Computed values

With r²SCAN, we obtain for triclinic MoSn₄O₁₁ [P1̄] a net magnetic moment μ of 0.0 μB per atom.
With r²SCAN, we obtain for rhombohedral Ti₄CN₃ [R3̄m] a net magnetic moment μ of 0.0 μB per atom.
Calculations on CsGeCl3 [P21/c] with r2SCAN+rVV10 yield a net magnetic moment μ of 0.0 μB per atom.
Calculations on Fe2Ga [P6222] with r²SCAN yield a net magnetic moment μ of 1.7 μB per atom.
Calculations on rhombohedral YLuSbS [R3m] with rev-vdW-DF2 yield a net magnetic moment μ of 0.0 μB per atom.
Calculations on Ag2In2Te3S [C2] with r2SCAN+rVV10 yield a net magnetic moment μ of 0.0 μB per atom.
With GGA-PBEsol, we obtain for NaBaMgGaSe4 [I-4] a net magnetic moment μ of 0.0 μB per atom.
With r²SCAN, we obtain for tetragonal Pd₈SiS [P4̄] a net magnetic moment μ of 0.0 μB per atom.
Calculations on In4Te2S [Pnnm] with r2SCAN+rVV10 yield a net magnetic moment μ of 0.0 μB per atom.
Calculations on trigonal Ge₃Se₂ [P3̄m1] with r2SCAN+rVV10 yield a net magnetic moment μ of 0.0 μB per atom.
Calculations on Tl2PdAs4Se8 [Cm] with r2SCAN+rVV10 yield a net magnetic moment μ of 0.0 μB per atom.
Calculations on rhombohedral InScNa₂S₄ [R3̄m] with r²SCAN yield a net magnetic moment μ of 0.0 μB per atom.
Calculations on rhombohedral Hf₂Zn₂LuF₁₅ [R3c] with PBE0 yield a net magnetic moment μ of 0.0 μB per atom.
Calculations on orthorhombic Al₂NiTb [Cmcm] with GGA-PBEsol (remark: 4f moments left out) yield a net magnetic moment μ of 0.0 μB per atom. Experiment gives Al2NiTb (Cmcm) a saturation moment per atom of 1.755 μB (polycrystal, 2 K, isothermal magnetization).
With r2SCANh, we obtain for monoclinic BaSeF [C2/m] a net magnetic moment μ of 0.0 μB per atom.
Calculations on YScTi [P63/mmc] with r²SCAN yield a net magnetic moment μ of 0.0 μB per atom.